Simulation summary

1. NaBaInP2 (space group P-4m2): PET-OMAD-S (machine-learned potential) mean atomic volume 34.1 A^3/atom
2. Zr2Si3C3Sn2 (space group P3m1), at 4 GPa: DFT (r2SCAN) relative volume change -3.171 %
3. MgZn3O4 (space group Pmm2), +1.5% biaxial strain in the (001) plane: SCAN (remark: doubtful) hole effective mass (harmonic mean over directions) 0.736 m₀
4. sillimanite (Al2SiO5) (space group Pnma), -1% uniaxial strain along [001]: PET-MAD-S 1.6 (machine-learned potential) energy difference ΔE with respect to the unstrained lattice 0.802 meV atom⁻¹, stress along the uniaxial loading direction (positive for tension) -2.443 GPa
5. CdMg4S3Se2 (space group R3m): DFT (PBEsol) enthalpy of formation -1.17 eV atom⁻¹
6. TiWRh2 (space group P4/mmm), +0.8% biaxial strain in the (001) plane: DFT (PBE) mean atomic volume 15.1 A^3/atom
7. fluorite-type platinum dialuminide (space group Fm-3m): DFT (PBEsol) elastic modulus C44 46.68 GPa
8. ZrGeO4 (space group P-4m2): DFT (PBE) (remark: doubtful) hole effective mass (harmonic mean over directions) 1.560 m₀
9. CoNiSi2 (space group Pmc21), +3% biaxial strain in the (010) plane: DFT (PBEsol) average DOS within approximately ±0.2 eV of the Fermi level 0.373 states/eV per atom
10. delta′-niobium nitride, +1% uniaxial strain along [0001]: DFT (PBE) mean atomic volume 10.8 A^3/atom; vs measured: unstrained NbN (P63/mmc): volume 10.55 Å³/atom (diffraction)
11. AgAu2N (space group P4/mmm): PW91 lowest zone-center optical phonon frequency (negative if imaginary) -32.07 cm-1
12. KF (space group Fm-3m): PET-OMat-S (machine-learned potential) (remark: without LO-TO splitting) maximum zone-center phonon frequency (no LO-TO splitting) 168 cm-1; vs measured: highest zone-centre phonon 185.8 cm⁻¹
13. PtCu3Al4 (space group P4/mmm), +3% biaxial strain in the (001) plane: DFT (PBEsol) theoretical electronic band gap 0.00 eV
14. Ti3Cu (space group Pm-3n), on the lattice of Ti3Au: LAK (remark: doubtful: the average over energy may be far from the value at the Fermi level itself, and can even change the other way) average DOS within approximately ±0.2 eV of the Fermi level 1.246 states/eV per atom
15. SnSiO4 (space group F-43m): AM05 theoretical min. direct gap 2.462 eV
16. cubic KCdF3 (space group Pm-3m): DFT (r2SCAN) mean atomic volume 17.0 A^3/atom; vs measured: KCdF3 (Pnma): volume 16.13 Å³/atom (diffraction)
17. Hf5ZrCN5 (space group Cm), -2.4% uniaxial strain along [001]: DFT (PBEsol) mean atomic volume 11.5 A^3/atom
18. Ga3Al3P5As (space group Pmm2), -1% uniaxial strain along [100]: DFT (PBE) mean atomic volume 21.2 A^3/atom
19. Cd2MgSSe2 (space group I-4m2): DFT (LDA) theoretical electronic band gap 1.01 eV
20. GaSb3Se3Te3 (space group Cm): PBE+D3(BJ) enthalpy of formation -0.21 eV atom⁻¹
21. Cs4P3Br3 (space group Cm): DFT (PBE) theoretical electronic band gap 2.08 eV
22. RuWTi2O8 (space group Cm): DFT (r2SCAN) theoretical min. direct gap 0.572 eV
23. CuSbPBr (space group P3m1), on the lattice of CuSbPI: r2SCANh theoretical min. direct gap 0.845 eV
24. InGaSe2 (space group R3m), +3% biaxial strain in the (0001) plane, other dimensions held: PBE+D3(BJ) energy difference ΔE with respect to the unstrained lattice 12.93 meV atom⁻¹, average in-plane stress (σxx + σyy)/2 (tensile > 0) 2.485 GPa
25. tetragonal germanium dioxide, -1.2% biaxial strain in the (001) plane: DFT (PBEsol) mean atomic volume 9.3 A^3/atom; vs measured: unstrained GeO2 (P42/mnm): volume 9.20 Å³/atom (diffraction)
26. InAlP2 (space group P-4m2), -0.5% uniaxial strain along [001]: GFN1-xTB (tight binding) energy difference ΔE with respect to the unstrained lattice 0.091 meV atom⁻¹, stress along the uniaxial loading direction (positive for tension) -0.244 GPa
27. Pd3Cu3Sn2 (space group Pmm2): SCAN (remark: doubtful: it includes the strain energy of another functional's geometry) enthalpy of formation -0.27 eV atom⁻¹
28. VTaO4 (space group Cmmm): DFT (LDA) average DOS within approximately ±0.2 eV of the Fermi level 0.609 states/eV per atom, spin polarization near the Fermi level 89.75 %, maximum local spin moment 1.560 μB
29. GeSi7 (space group Amm2), at 1.5 GPa: GLLB-SC theoretical electronic band gap 0.83 eV
30. Ti2VC3 (space group I4/mmm): MACE-MPA-0 (machine-learned potential) elastic modulus C44 166.8 GPa, isotropic Poisson ratio (VRH) 0.226, isotropic aggregate VP 10.43 km s⁻¹, polycrystalline transverse sound velocity 6.207 km s⁻¹, Debye temperature derived from elastic moduli 956.6 K
31. Pb2ZrTiO6 (PZT 50/50) (space group I4mm), -1% uniaxial strain along [100]: DFT (PBE) theoretical min. direct gap 2.878 eV
32. AsI3 (arsenic triiodide) (space group R-3), -1% uniaxial strain along [1-100]: PET-MAD-S 1.6+D3(BJ) (machine-learned potential) energy difference ΔE with respect to the unstrained lattice 0.258 meV atom⁻¹, stress along the uniaxial loading direction (positive for tension) -0.236 GPa